Computed values

Calculations on V2IrCo (R-3m) with MACE-MPA-0 (machine-learned potential) (remark: not the ground state) yield a cell volume per atom of 13 Å³ per atom.
Calculations on Ta₃B₄ (Immm) ((001) in-plane biaxial strain of +2.4%) with MACE-MPA-0 (machine-learned potential) yield a cell volume per atom of 11 Å³ per atom. Experimentally, unstrained Ta3B4 (Immm) has a volume of 10.30 Å³/atom (diffraction).
With DFT-PBEsol, we obtain for Ga₃AgFe₂ (P4/mmm) (opposite spins on successive (100) layers) a cell volume per atom of 13 Å³ per atom.
Calculations on Ni₈LaCaSr₂ (R3m) (at 12 GPa) with MACE-MPA-0 (machine-learned potential) yield a cell volume per atom of 15 Å³ per atom.